Calculated properties

With DFT-LDA, we obtain for PdPtNi6Si8 (space group Pm, no. 6) (remark: doubtful: it includes the strain energy of another functional's geometry) a ΔH_f of -0.61 eV/atom. With DFT (PBEsol), we obtain for an isolated sheet of GeBiSbTe4 (biaxial strain ε_∥ = +0.5%) a mean nearest-neighbour distance of 2.975 Å, an out-of-plane distance between the outermost atoms of 10.98 Å, a shortest Ge–X distance (X in the first shell) of 2.813 Å and a longest Ge bond length in the first coordination shell of 2.813 Å. With DFT (PBEsol), we obtain for ordered GeS0.5Te0.5 (space group Cm, no. 8) a CBM effective mass of 0.15 m₀. With DFT (PBEsol), we obtain for Nb5N6 (space group P63/mcm) (-1% biaxial strain in the (11-20) plane) an average volume per atom of 10.7 Å³/atom. Experimentally, unstrained Nb5N6 (P63/mcm) has a volume of 11.02 Å³/atom (diffraction). With r2SCAN+rVV10, we obtain for ordered W0.5Mo0.5Se2 (space group P-6m2, no. 187) a ΔH_f of -0.68 eV/atom. With MACE-MPA-0 (machine-learned potential), we obtain for Sc4CuAgAl2 (space group P4/mmm, no. 123) (biaxially strained by +1% in the (001) plane) an E_strain of 1.160 meV/atom and a mean biaxial stress (tension positive) of 0.973 GPa. Calculations on ordered SnS0.375Se0.375Te0.25 (space group Pm, no. 6) with optB88-vdW yield a calculated VBM–CBM gap of 0.56 eV. Calculations on MgPdTe4 (space group P21/c, no. 14) (biaxially strained by -0.5% in the (010) plane) with DFT (r2SCAN) yield a density of states within about 0.4 eV of the Fermi energy of 0.429 states/eV per atom.